Simulation summary

- CuSnF6 [P-1]: SevenNet-l3i5 (machine-learned potential) V/N 14.4 Å3/atom [experimental value: volume = 13.44 Å³/atom (diffraction)]
- LaRhPdIn2 [P4/nmm]: BLYP (remark: doubtful: it includes the strain energy of another functional's geometry) E_form -0.58 eV atom⁻¹
- Mg₆Si₂N [Fm3̄m, #225], Mg-site Co, 1 in 48: DFT (r2SCAN) electronic DOS in a window of about ±0.4 eV centered on the Fermi energy 0.345 states/eV per atom, spin polarization near the Fermi level -1.02 %, total magnetic moment per cell 2.189 μ_B, largest local spin magnetic moment μ_spin 1.782 μ_B
- CdZn₂Se₂Te [P3m1, #156], (112̄0) surface, 4.2 Å film: DFT (PBEsol) γ_surf 0.27 J/m²